First-principles data

Task: estimate the r²SCAN+U result for AlCrMoO₆ [P4₂nm].
Answer: net magnetic moment 0.00 μB per atom

Task: estimate the r²SCAN+U, at the ground state's structure result for Na3LaH2O2 [I4/mmm].
Answer: estimated depth of Ce³⁺'s 5d level below the conduction band 0.25 eV

Q: What does DFT (r2SCAN) give for CsCl-type FeRh (elements: metals)?
A: The energy of the cheapest swap of two unlike atoms is 0.82 eV.

Q: What does DFT-LDA give for rocksalt CaTe [Fm3̄m] (compare: elements)?
A: The volume in LDA is 29.96 Å³ per atom and the formation energy in LDA is -1.715 eV per atom.
When it is measured, the volume is 31.93 Å³/atom (diffraction) and the formation enthalpy is -272.1 kJ/mol, or -1.41 eV/atom.

Q: What does r²SCAN+D4 give for SiTeS [Pnnn]?
A: The calculated band gap is 1.13 eV.

Q: What does DFT (r2SCAN) give for WAl3 [C2/m]?
A: The bulk modulus is 152 GPa.

Q: What does DFT (r2SCAN) give for HfTa2MoRe4 [I4/mmm]?
A: The calculated band gap is 0.00 eV.

Task: estimate the DFT (r2SCAN) result for a (112̄1)-oriented surface of HfNiAl [P6̄2m] (no spin).
Answer: surface energy 2.09 J/m²

Task: estimate the DFT (r2SCAN) result for a (1 1 0)-oriented surface of Mg₁₁BeSnSi₁₁As₂₄ [P1] (remark: may be polar).
Answer: surface energy 0.84 J/m²

Q: What does r²SCAN+rVV10 give for a (0001)-oriented surface of CsBiMgTeO₆ [P312] (atoms: as cut)?
A: The semilocal ionisation energy is 2.57 eV and the semilocal electron affinity is -0.71 eV.

Q: What does derived from HSE06, and from the study of a defect (r²SCAN, against HSE06's band edges, with one trapped carrier's self-interaction removed) give for C-site B (B_{C}) in RbSc(CO₃)₂ [R3̄]?
A: The distance of the dopant's acceptor level from the nearer band edge is 1.87 eV.

Q: What does vdW-DF-cx give for ZrTe2 [P-3m1]?
A: The volume is 28.9 Å³ per atom.